{"formula": "tetragonal Fe5Ni3PdPt", "sg": "P4mm, no. 99", "xc": "PET-OMat-S (machine-learned potential)", "volume [Å³ per atom]": 12.2}
{"formula": "Hf2RuZn", "sg": "P4/mmm", "case": "neutral Hf vacancy, 32-atom cell", "xc": "GGA-PBEsol", "density of states within about 0.4 eV of the Fermi level [states/eV per atom]": 0.519}
{"formula": "Mg3La4Ge", "sg": "P4/mmm", "case": "Cd substituting for Mg (14-fold site), 1 in 12", "xc": "mBEEF", "density of states within about 0.4 eV of the Fermi level [states/eV per atom]": 0.912}
{"formula": "SrRu2O6", "sg": "P-31m", "case": "Cl substituting for O, 1 in 18", "xc": "GGA-PBEsol", "net spin moment of the cell [μB]": 1, "largest spin moment on one atom [μB]": 0.215}
{"formula": "rhombohedral Li4N2Zn", "sg": "R-3m, no. 166", "case": "neutral O interstitial (O_i), 28-atom supercell, elemental reference states", "xc": "r²SCAN", "defect formation energy [eV]": -0.75}
{"formula": "hexagonal CaNb6Sn6", "sg": "P6/mmm, no. 191", "case": "substitutional Al impurity at the Sn site (Al_Sn) (site 2 of 3), 1 out of 18", "xc": "MACE-MPA-0 (machine-learned potential)", "substitution energy [eV]": 0.47}
{"formula": "tetragonal CoMoRh2(100) surface", "sg": "I4/mmm, no. 139", "case": "film thickness 7.5 Å", "xc": "r²SCAN+rVV10", "work function [eV]": 4.78}
{"formula": "hexagonal BLaNi4", "sg": "P6/mmm, no. 191", "lab value": "a = 5.232, c = 7.036 Å (diffraction)", "xc": "r²SCAN", "lattice constant a [Å]": 5.074, "lattice constant c [Å]": 6.932}